Calculated properties

## RbIn2TlSe4 (space group P-6m2)
HSE06 hybrid DFT results
cell volume per atom: 28.0 Å^3/atom

## MgScIr4 (space group F-43m), +1% uniaxial strain along [111]
r2SCAN+SOC results
DOS within ~0.2 eV of EF: 0.877 states/eV per atom

## Ge2Sn3C3 (space group Pm), +1.5% uniaxial strain along [100]
r2SCAN meta-GGA results
unit-cell parameter a: 5.409 Å
unit-cell parameter b: 3.659 Å
c-axis length: 7.281 Å
density ρ: 6.193 g/cm^3
average distance from each atom to its closest neighbor: 1.974 Å
shortest C–X distance (X in the first shell): 1.539 Å

## Ag₆GeSO₈ (space group #141), under biaxial strain of +1% in the (001) plane, other dimensions fixed
HSE06 hybrid DFT results
calculated minimum direct band gap: 0.788 eV

## AlNb₂HfC₂ (space group #194)
PET-OMAD-S (machine-learned potential) results
cell volume per atom: 13.7 Å^3/atom

## AlGa₅P₂As₄ (space group #25), applied [010]–[001] shear of +3.6%
HSE06@PBE results
calculated minimum direct band gap: 1.753 eV

## Ni₃Co₆WTi₂ (space group #160)
HSE06 hybrid DFT results
ΔHf: 0.14 eV per atom

## RuCoFeGe (space group #160)
DFT (PBEsol) results
magnetization M: 1.13 Bohr magnetons per atom
observed: RuCoFeGe (F-43m): saturation moment per atom = 1.25 μB (5 K, isothermal magnetisation)